Calculated properties

According to r2SCAN+rVV10, the (101) surface of Cr3Mn4 in I4/mmm (8.2 Å film) has a surface energy of 3.96 J/m2.

As measured, Al0.75Ga0.25N (alloy, wurtzite, P63mc) has a band gap of 5.25 eV (film, 300 K, deep-UV photoluminescence). According to M08-SO, As substituting for N (site 4 of 4) in GaAl3N4 in Cc (1 in 16) has a calculated widest gap near the Fermi level of 4.486 eV and a calculated gap between filled and empty levels of 4.486 eV.

At the r2SCAN+D3(BJ) level, a neutral sulfur-site vacancy (site 3 of 4) in TiMo2NbS8 in Imm2 (24-atom simulation cell) shows a mean outward shift of the defect site's first shell of neighbours of -0.012 Å and a largest shift of a host atom of 0.072 Å.

According to MACE-MPA-0 (machine-learned potential), silicon-site gallium in MoIrSi in Pnma (site fraction 1/8) has a substitution energy of 1.27 eV.